Computed values

crystal & space group & system & lab value & functional & remark & result \\
\hline
CoRu$_3$Ca$_2$Ge$_4$ & #115 & Fe-on-Ru substitution (site 1 of 3), 1 out of 9 & - & HSE06 & - & substitutional energy 2.21 eV \\
Bi$_2$CaF$_8$ & - & (100)-oriented slab, ~8 Å thick, indexed on the ordered crystal's axes & - & r2SCAN & - & EA 3.62 eV \\
NiAs-type IrSn & P63/mmc & - & - & LDA & - & average DOS within approximately ±0.4 eV of the Fermi level 0.424 states/eV per atom \\
Ga$_4$AlInPAs$_5$ & #8 & - & - & PET-OMat-S (machine-learned potential) & - & volume per atom 24.2 Å^3/atom \\
Nb$_2$TaSe$_6$H$_3$ & #8 & - & - & PET-MAD-S 1.6+D3(BJ) (machine-learned potential) & - & volume per atom 16.7 Å^3/atom \\
La2Pd3AgP4 & P-4m2 & - & - & optB86b-vdW & - & average DOS within approximately ±0.4 eV of the Fermi level 0.355 states/eV per atom \\
AgPd$_{14}$Sc & #123 & neutral Pd-site vacancy (site 1 of 5), relative to the pure elements, supercell of 32 atoms & - & BEEF-vdW & doubtful: it includes the strain energy of another functional's geometry & formation energy E$_f$ 1.17 eV \\
GaMoTa$_2$ & #123 & Al-on-Ga substitution, 1 out of 8 & - & BEEF-vdW & - & substitutional energy -0.06 eV \\
triclinic MoMgSr$_2$O$_6$ & - & As-on-O substitution (site 1 of 3), 1 out of 18 & - & PBEsol & doubtful & net spin magnetic moment per cell 0.500 μ_B; largest local magnetic moment (spin contribution) 0.198 μ_B \\
MnNi2Al4 & R-3m & Cu substituting for Ni, 1 in 8 & - & PBEsol & - & average DOS within approximately ±0.4 eV of the Fermi level 0.555 states/eV per atom; spin polarization ratio near the Fermi energy -51.59 %; net spin magnetic moment per cell 6.043 μ_B; largest local magnetic moment (spin contribution) 1.725 μ_B \\
SnV$_2$Ti & #131 & neutral vanadium-on-Ti antisite, periodic cell with 32 atoms & - & r²SCAN+D3(BJ)+SOC & - & average DOS within approximately ±0.4 eV of the Fermi level 1.256 states/eV per atom \\
Nb$_2$HfSb & #63 & Sn-on-Sb substitution, 25% Sn doping & - & rev-vdW-DF2 & - & average DOS within approximately ±0.4 eV of the Fermi level 0.750 states/eV per atom \\
SrLaAuIn & F-43m & Ba substituting for La, 1 in 8 & - & HSE06 & - & average DOS within approximately ±0.4 eV of the Fermi level 0.573 states/eV per atom \\
Zn$_2$Ag$_5$Mg$_5$ & #12 & neutral Ag-site vacancy (13-fold site), periodic cell with 36 atoms & - & SG4 & - & average DOS within approximately ±0.4 eV of the Fermi level 0.307 states/eV per atom \\
TiZr$_2$Pb$_3$O$_9$ & #156 & neutral O-site vacancy (next to 1 Ti and 1 Zr), relative to the pure elements, supercell of 30 atoms & - & HSE06 & doubtful: it includes the strain energy of another functional's geometry & formation energy E$_f$ 4.85 eV \\
KAgF6 & R-3m & (11-20) surface, 11.5 Å film & - & HSEsol & - & calculated VBM–CBM gap 3.44 eV \\
InZnSr$_4$ & #123 & neutral Sr-site vacancy (13-fold site), periodic cell with 24 atoms & - & r2SCAN & - & average DOS within approximately ±0.4 eV of the Fermi level 0.843 states/eV per atom \\
Zr$_4$Hf$_3$N$_7$ & #12 & neutral Hf-site vacancy (site 1 of 2), relative to the pure elements, supercell of 42 atoms & - & PBEsol & - & formation energy E$_f$ 2.89 eV \\
AlFe$_4$Hf & #216 & Zr-on-Hf substitution, 1 out of 4 & - & HSE06 & doubtful: it includes the strain energy of another functional's geometry & substitutional energy -0.14 eV \\
Ga$_3$Rh$_4$Sc & #166 & - & - & PBEsol & - & formation enthalpy -0.86 eV/atom \\
(11$\bar{2}$0) BiSnAuPd surface & #156 & 6.4 Å thick layer & - & HSE06 & - & calculated VBM–CBM gap 0.00 eV \\
In$_2$Pd$_3$Sb & - & (110)-oriented slab, roughly 12 angstroms thick, using the ordered phase's crystallographic axes, outermost indium atoms replaced by gallium & - & r2SCAN & - & vacuum work function 4.53 eV \\
Sb$_4$O$_5$Br$_2$ & #14 & neutral Sb-site vacancy (3-fold site), periodic cell with 44 atoms & - & PBEsol & - & net spin magnetic moment per cell 1 μ_B; largest local magnetic moment (spin contribution) 0.140 μ_B \\
Ti6AuAs2 & P-62m & - & - & SOGGA & - & average DOS within approximately ±0.2 eV of the Fermi level 0.726 states/eV per atom \\
Ga$_3$PtSr$_3$Ge$_2$ & #189 & - & - & MACE-MPA-0 (machine-learned potential) & - & formation enthalpy -0.59 eV/atom \\
(11$\bar{2}$0) MnYCsBr$_6$ surface & #149 & 10.5 Å thick layer & - & HSE06 & - & magnetization M 0.56 μB/atom \\
(100) AlGaN$_2$ surface & #29 & 13.6 Å thick layer & - & WC & - & E$_{vac}$ − E$_{VBM}$ 5.70 eV \\
Al$_3$Ag$_4$Co & #160 & neutral Al-on-Ag antisite (site 1 of 4), periodic cell with 32 atoms & - & PBEsol & doubtful & net spin magnetic moment per cell 1.956 μ_B \\
In$_3$Au$_{13}$ & #187 & Ga-on-In substitution (site 1 of 2), 1 out of 6 & - & MS-PBEl & doubtful & average DOS within approximately ±0.4 eV of the Fermi level 0.296 states/eV per atom \\
(100) Al$_2$ZnPtY surface & #107 & 12.2 Å thick layer & - & HSE06 & - & calculated VBM–CBM gap 0.00 eV \\
HfY$_2$P$_3$ & #139 & neutral Hf-site vacancy, relative to the pure elements, supercell of 30 atoms & - & PET-OMAD-S (machine-learned potential) & - & formation energy E$_f$ 3.99 eV \\
HfGeO4 & I41/amd & - & HfGeO4 (I41/a): bulk modulus 242 GPa (high-pressure angle-dispersive powder X-ray diffraction) & PBEsol & - & bulk modulus B$_0$ 213 GPa \\